RhNiP (F-43m) by PBEsol -> density of states within about 0.2 eV of the Fermi energy 0.525 states/eV per atom, average Fermi velocity 4.537 10⁵ m/s, G_VRH 67.37 GPa, E_VRH 184.2 GPa, single-crystal elastic constant C11 332.6 GPa, single-crystal elastic constant C12 179.0 GPa
body-centered cubic V by r2SCAN+rVV10 -> mean atomic volume 13 Å³ per atom; vs experimental value: volume 13.73 Å³/atom (diffraction)
Hf2ZrTe4SSe (No. 8) by r2SCAN+D3(BJ)-ATM -> heat of formation -1.2 eV/atom
ZrTa3Zn2 intermetallic (No. 42) by PET-OMat-S (machine-learned potential) (remark: without LO-TO splitting) -> maximum zone-center phonon frequency (no LO-TO splitting) 274 cm^-1
SrAuZn2Sn (I4mm) by SG4 -> density of states within about 0.2 eV of the Fermi energy 0.367 states/eV per atom
CsBiS2 (R3m) by MACE-MPA-0 (machine-learned potential) -> bulk modulus B 35 GPa
Ca4MgSe5 (R-3m) by r2SCAN -> lattice parameter along the a axis 4.131 Å, c 50.64 Å, density 3.857 g cm⁻³, mean nearest-neighbour distance 2.908 Å
Ba3SiO5 (P-43m) by TM -> CBM effective mass 0.42 m0
ordered Al0.75In0.25Se (No. 221), uniaxially strained by -0.8% along [110] by PBEsol -> density 5.047 g cm⁻³, mean nearest-neighbour distance 2.758 Å, shortest Al–neighbor distance in the first coordination shell 2.758 Å, maximum first-shell bond length around aluminum 2.767 Å, average lateral strain 0.318 %
chalcopyrite MgSiAs2 (No. 122), biaxially strained by -3% in the (110) plane by PBEsol -> mean atomic volume 23 Å³ per atom
MnZnS2 (P-4m2) by HSE06+BSE -> 589 nm refractive index with excitonic contributions included 2.708
cadmium tin sulfide CdSn3S4 (No. 123) by HSE06 -> heat of formation -0.4 eV/atom
Pt6AuMn intermetallic (No. 225) by HISS (remark: not the ground state; doubtful) -> mean atomic volume 15 Å³ per atom
HfSn2GeO8 (No. 71) by PBEsol -> mean atomic volume 12 Å³ per atom
Ge2S3 (No. 148) by LDA (remark: doubtful: it relaxed to a cell whose proportions differ from the given one's by over 8%) -> bulk modulus B 58 GPa
yttrium scandium gallium nitride Y2ScGaN4 (No. 160) by PET-OMAD-S (machine-learned potential) (remark: without LO-TO splitting) -> maximum zone-center phonon frequency (no LO-TO splitting) 625 cm^-1